First-principles data

Formula & Space group & experiment & Theory & Result \\
\hline
zinc blende cobaltous oxide & - & - & hybrid DFT (HSE06) & calculated smallest direct band-gap energy E$_{g}$,dir 2.51 eV \\
YNiAl$_{4}$ & Cmcm, No. 63 & - & DFT-PBEsol & shear modulus of elasticity 63 GPa; elastic modulus 156 GPa \\
Ti$_{2}$Ni$_{2}$Sn & P4$_{2}$/mnm, No. 136 & - & r2SCAN+rVV10 & formation energy from the elements -0.52 eV/atom \\
LiMnVO$_{4}$ & Cmcm, No. 63 & volume = 11.45 Å³/atom (297 K, diffraction) & r2SCAN+U & V/N 11.3 Å³/atom \\